{"formula": "NbKS₂", "sg": "#194", "xc": "HSE06", "volume [Å3/atom]": 19.9, "experiment": "volume 19.65 Å³/atom (diffraction)"}
{"formula": "Na3AuO", "sg": "Pm-3m", "xc": "a learned potential, which relaxed it where DFT didn't", "volume of the structure optimised with an ML potential alone [Å3/atom]": 18.84, "formation energy from geometry optimization with a machine learning interatomic potential alone [eV per atom]": -0.868, "distance to the convex hull for the structure optimised solely with a machine-learnt potential [meV/atom]": 71}